Computed values

Task: estimate the r2SCAN result for GeNSc2 in P63/mmc.
Answer: energy of formation -1.4 eV/atom

Task: estimate the r2SCAN result for vanadium (V) in Pm-3n (non-spin-polarized).
Answer: energy of formation 0.0 eV/atom

Q: What does r2SCAN+rVV10 give for lithium oxide (Li2O) in Fm-3m?
A: The energy of formation is -2.0 eV/atom.
Experimentally, Li2O (Fm-3m) has a formation enthalpy of -145 kcal/mol.

Q: What does r2SCAN give for Ga2HfRu3 in P-3m1?
A: The energy of formation is -0.6 eV/atom.

Q: What does r2SCAN give for ordered RhGa0.5Al0.5 in Fm-3m?
A: The energy of formation is -0.9 eV/atom.

Q: What does r2SCAN give for AlHf2Si2 in P4/mbm?
A: The energy of formation is -0.6 eV/atom.

Q: What does r2SCAN give for N3O2Zr8 in C2/m?
A: The energy of formation is -1.7 eV/atom.

Task: estimate the PBEsol result for C3Si2Ti5 in R-3m.
Answer: energy of formation -0.9 eV/atom

Task: estimate the r2SCAN result for PdPtSi2 in P21/m.
Answer: energy of formation -0.6 eV/atom

Q: What does r2SCAN+rVV10 give for 2H-MoTe2 in P63/mmc?
A: The energy of formation is -0.3 eV/atom.
In experiments on MoTe2 (P21/m), the formation enthalpy is -84 kJ/mol (powder, 298.15 K, quoted from O'Hare and Hope).

Task: estimate the r2SCAN result for Ag2Te3Zr in C2/m.
Answer: energy of formation -0.6 eV/atom

Task: estimate the r2SCAN result for TiCu3Al in R-3m.
Answer: energy of formation -0.2 eV/atom